VRh (P4/mmm): calculated and measured properties

Volume. Calculations give 13.7 Å³/atom with PET-OMat-S (machine-learned potential), 13.4 Å³/atom with r²SCAN, 13.19 Å³/atom with PBEsol, 13.4 Å³/atom with r2SCAN+SOC, 13.22 Å³/atom with SG4, 13.09 Å³/atom with HSE12, 13.67 Å³/atom with PBE, 13.17 Å³/atom with SCAN+rVV10, 13.17 Å³/atom with HSE06, 13.15 Å³/atom with PET-OMAD-S (machine-learned potential), 13.47 Å³/atom with rMS-RPBEl, 13.69 Å³/atom with MACE-MPA-0 (machine-learned potential), 13.13 Å³/atom with AM05 and 12.92 Å³/atom with LDA. In the lab it is 13.58 Å³/atom (diffraction).

Lattice constant c. Calculations give 3.626 Å with r²SCAN and 3.62 Å with PBEsol. In the lab it is 3.595 Å (diffraction).

Lattice constant a. Calculations give 2.719 Å with r²SCAN and 2.699 Å with PBEsol. Experiment gives 2.749 Å (diffraction).